{"formula": "Mg3HgSeTe3", "sg": "Amm2", "xc": "MS0", "energy of formation [eV per atom]": -0.88}
{"formula": "naquite (FeSi)", "case": "+1% biaxial strain in the (001) plane", "xc": "GGA-PBEsol", "remark": "doubtful: the gap is so narrow that the bands may be crossed or inverted", "calculated band gap [eV]": 0.11, "observed": "unstrained FeSi (P213): band gap 0.04 eV (approximate, correlated semiconductor, low-temperature gap)"}
{"formula": "CdRh5", "sg": "P4/mmm", "xc": "HSE06", "calculated band gap [eV]": 0.00}
{"formula": "PdCs2Br4", "sg": "I4/mmm", "xc": "GGA-PBEsol", "lowest optical phonon at the zone centre (negative if imaginary) [cm⁻¹]": 23.71, "mean electronic relative permittivity": 2.994, "long-wavelength refractive index (mean over directions)": 1.730}
{"formula": "Cu2K2SeS", "sg": "C2/m", "xc": "r2SCAN+D4", "hole mass (harmonic mean over directions) [m_e]": 0.278, "energy of mixing from KCuSe and KCuS in the P63/mmc structure [meV/atom]": 2.418}
{"formula": "Sc4HgAs4Se", "sg": "R3m", "xc": "LDA", "remark": "doubtful: it includes the strain energy of another functional's geometry", "energy of formation [eV per atom]": -0.70}
{"formula": "monoclinic Mo2ZrO8", "sg": "C2/c", "case": "-2.4% uniaxial strain along [010], other dimensions held", "xc": "r²SCAN", "remark": "without LO-TO splitting", "top optical phonon [cm⁻¹]": 1025}
{"formula": "SnNi3La2", "sg": "P-6m2", "case": "on the lattice of La2Ni3Ge", "xc": "r²SCAN", "density of states within about 0.2 eV of the Fermi level [states/eV per atom]": 0.729, "Drude plasma energy (mean over directions) [eV]": 3.365, "Drude plasma energy (in the basal plane) [eV]": 3.669, "Drude plasma energy (along c) [eV]": 2.652, "resistivity times mean free path, ρλ (mean over directions) [10⁻¹⁶ Ω m²]": 17.28, "resistivity times mean free path, ρλ (in the basal plane) [10⁻¹⁶ Ω m²]": 14.37}
{"formula": "AgSbO3", "sg": "C2/m", "xc": "r2SCAN50", "calculated smallest direct gap [eV]": 4.929, "observed": "AgSbO3 (Fd-3m): band gap 2.3 eV (powder, spectroscopic ellipsometry)"}
{"formula": "Ru4CrNb3", "sg": "Im-3m", "xc": "r²SCAN", "calculated band gap [eV]": 0.00}
{"formula": "Cs3KAu4", "sg": "Pm-3m", "xc": "PBEsol+D3", "volume [Å³ per atom]": 37.5}
{"formula": "Zn2HgMg2Te5", "sg": "R3m", "xc": "AM05", "mean electron mass [electron masses]": 0.10}
{"formula": "zinc-blende MgS", "xc": "PET-OMat-S (machine-learned potential)", "mean lattice thermal conductivity at 300 K [W/(m K)]": 35.91, "mean lattice thermal conductivity at 300 K with a single isotope of each element [W/(m K)]": 37.73}
{"formula": "monoclinic NbAlO4", "case": "+3% uniaxial strain along [010]", "xc": "GGA-PBEsol", "static permittivity": 15.5, "observed": "unstrained NbAlO4 (C2/m): static permittivity 12 (ceramic, microwave frequency)"}
{"formula": "Mg2HgCd2S5", "sg": "R3m", "xc": "GGA-PBEsol", "hole mass (harmonic mean over directions) [m_e]": 0.379}
{"formula": "ordered Sn0.4Si0.1Ge0.5", "sg": "Imm2", "xc": "SevenNet-l3i5 (machine-learned potential)", "shear modulus (Hill average) [GPa]": 17.48, "Young's modulus (Hill average) [GPa]": 47.67, "highest zone-centre vibration of the computed cell [cm⁻¹]": 321.8, "energy of mixing from Sn2Si3 and Sn2Ge3 in the Imm2 structure [meV/atom]": -12.90, "Poisson's ratio (Hill average)": 0.363, "Vickers hardness (empirical estimate) [GPa]": 2.640}
{"formula": "Lu2S", "sg": "P63mc", "xc": "LDA", "volume [Å³ per atom]": 21.9}
{"formula": "K2CsF3", "sg": "P-3m1", "xc": "HSE06", "calculated smallest direct gap [eV]": 7.908}
{"formula": "NbTa2GeSi5", "sg": "C2", "xc": "HSE06", "density of states within about 0.2 eV of the Fermi level [states/eV per atom]": 0.290}
{"formula": "Co4MnEr", "sg": "F-43m", "xc": "PET-OMat-S (machine-learned potential)", "volume [Å³ per atom]": 13.7}
{"formula": "TiAgNaRb2Te4", "sg": "C222", "xc": "r²SCAN", "volume [Å³ per atom]": 37.9}
{"formula": "LuCuGa", "sg": "P63/mmc", "xc": "PET-OMAD-S (machine-learned potential)", "shear modulus (Hill average) [GPa]": 44.47, "Young's modulus (Hill average) [GPa]": 113.3, "Poisson's ratio (Hill average)": 0.275, "longitudinal speed of sound in a polycrystal [km/s]": 3.831, "transverse speed of sound in a polycrystal [km/s]": 2.136, "elastic Debye temperature [K]": 272.7}
{"formula": "AlRu4Nb3", "sg": "I4/mmm", "xc": "SevenNet-0 (machine-learned potential)", "remark": "without LO-TO splitting", "top optical phonon [cm⁻¹]": 267}
{"formula": "Li2AlInSeS3", "sg": "P1", "xc": "optB88-vdW", "remark": "doubtful", "hole mass (harmonic mean over directions) [m_e]": 0.732}